DFT results

Formula & Symmetry & System & Functional & Remark & Result & expt. \\
\hline
rhombohedral Co$_{3}$Al$_{2}$VO$_{8}$ & R$\bar{3}$m & - & r²SCAN & - & largest local spin magnetic moment μ$_{spin}$ 1.350 μB & - \\
K2La2V3O10 & I4/mmm & - & r²SCAN & - & largest local spin magnetic moment μ$_{spin}$ 0.980 μB & - \\
cubic Mn$_{3}$O$_{4}$ & Fd$\bar{3}$m & at 8 GPa & rev-vdW-DF2 & - & largest local spin magnetic moment μ$_{spin}$ 3.974 μB & Mn3O4 (hausmannite, I41/amd) at ambient pressure: ordered moment = 3.64 μB (for Mn, 4.7 K, octahedral B site) \\
monoclinic ordered CsCuCl$_{1.5}$Br$_{1.5}$ & Cm & - & LDA & doubtful & largest local spin magnetic moment μ$_{spin}$ 0.000 μB & - \\
tetragonal CeGa$_{2}$Al$_{2}$ & I4/mmm & - & PBE & - & largest local spin magnetic moment μ$_{spin}$ 0.659 μB & ordered moment = 1.2 μB (for Ce) \\
tetragonal ordered Ba$_{0.5}$Sr$_{0.5}$RuO$_{3}$ & P4/mmm & - & r²SCAN & doubtful & largest local spin magnetic moment μ$_{spin}$ 1.457 μB & - \\
brucite-type H$_{2}$FeO$_{2}$ & - & - & rev-vdW-DF2 & - & largest local spin magnetic moment μ$_{spin}$ 3.602 μB & ordered moment = 3.5 μB (for Fe, 10 K, neutron powder diffraction) \\
EuNaInHg & P4/nmm & - & r²SCAN & - & largest local spin magnetic moment μ$_{spin}$ 6.860 μB & - \\
hexagonal KNiZn$_{3}$F$_{9}$ & P$\bar{6}$c2 & - & PBE+U & - & largest local spin magnetic moment μ$_{spin}$ 1.850 μB & - \\
orthorhombic LiCo$_{2}$Ga$_{3}$O$_{8}$ & Pmna & - & PBE+U & - & largest local spin magnetic moment μ$_{spin}$ 0.000 μB & - \\
trigonal K$_{6}$TiCr$_{2}$F$_{18}$ & P321 & - & r²SCAN & - & largest local spin magnetic moment μ$_{spin}$ 1.960 μB & - \\
cubic MnS$_{2}$ & Pa$\bar{3}$ & - & r²SCAN & - & largest local spin magnetic moment μ$_{spin}$ 1.164 μB & MnS2 (pyrite, Pa-3): ordered moment = 5 μB (for Mn) \\
hexagonal Ni$_{6}$B$_{2}$Pb$_{5}$ & P$\bar{6}$2m & - & PBE & - & largest local spin magnetic moment μ$_{spin}$ 0.000 μB & - \\
tetragonal CoZnTe$_{2}$ & P$\bar{4}$m2 & - & BLYP & - & largest local spin magnetic moment μ$_{spin}$ 1.794 μB & - \\
CaNi4C & P6/mmm & - & PBE & - & largest local spin magnetic moment μ$_{spin}$ 0.000 μB & - \\
monoclinic Tl$_{4}$MnFe$_{3}$O$_{8}$ & C2/m & - & r²SCAN & - & largest local spin magnetic moment μ$_{spin}$ 4.090 μB & - \\
Co3Tl4In3 & Im-3m & - & PBE & - & largest local spin magnetic moment μ$_{spin}$ 1.140 μB & - \\
monoclinic LiMnP$_{2}$O$_{7}$ & P2$_{1}$ & - & r²SCAN & - & largest local spin magnetic moment μ$_{spin}$ 3.780 μB & - \\
olivine LiCoPO$_{4}$ & - & - & PBE & - & largest local spin magnetic moment μ$_{spin}$ 2.486 μB & ordered moment = 3.35 μB (olivine, for Co) \\
triclinic Tl$_{4}$MnO$_{4}$ & P$\bar{1}$ & - & PBE+U & - & largest local spin magnetic moment μ$_{spin}$ 4.490 μB & - \\
Mg3Ni3MnO8 & R-3m & - & r²SCAN & - & largest local spin magnetic moment μ$_{spin}$ 2.930 μB & - \\
CdMnTe2 & I-42d & at 1.5 GPa & PBE & - & largest local spin magnetic moment μ$_{spin}$ 4.110 μB & - \\
tetragonal PrOBr & P4/nmm & - & LAK & - & largest local spin magnetic moment μ$_{spin}$ 1.812 μB & - \\
orthorhombic LiCo$_{2}$O$_{4}$ & Imma & - & PBEsol & not the ground state; doubtful & largest local spin magnetic moment μ$_{spin}$ 2.162 μB & - \\
orthorhombic CoRhBO$_{4}$ & Pnma & - & r²SCAN & - & largest local spin magnetic moment μ$_{spin}$ 2.660 μB & - \\
YV3ZnO8 & Cc & - & r²SCAN & - & largest local spin magnetic moment μ$_{spin}$ 1.690 μB & - \\
FeI2 & P-3m1 & -4.5% biaxial strain in the (0001) plane, other dimensions held & rev-vdW-DF2 & - & largest local spin magnetic moment μ$_{spin}$ 3.272 μB; strain energy per atom 30.81 meV per atom; mean in-plane stress (negative in compression) -4.033 GPa & unstrained FeI2 (P-3m1): ordered moment = 3.7 μB (for Fe) \\
rhombohedral ZnFeC$_{2}$O$_{6}$ & R$\bar{3}$ & - & PBE & - & largest local spin magnetic moment μ$_{spin}$ 3.409 μB & - \\
cattierite (CoS$_{2}$) & - & - & HSE06 & - & largest local spin magnetic moment μ$_{spin}$ 1.116 μB & ordered moment = 0.9 μB (pyrite, for Co, 2 K) \\
triclinic BaVI$_{6}$O$_{18}$ & P1 & - & r²SCAN & - & largest local spin magnetic moment μ$_{spin}$ 0.990 μB & - \\
rhombohedral CeC$_{3}$O$_{6}$H$_{3}$ & R3m & - & HSE06+D3(BJ) & - & largest local spin magnetic moment μ$_{spin}$ 0.977 μB & - \\
Sr2AlMnO5F & Pmmm & - & PBE & not the ground state & largest local spin magnetic moment μ$_{spin}$ 2.353 μB & - \\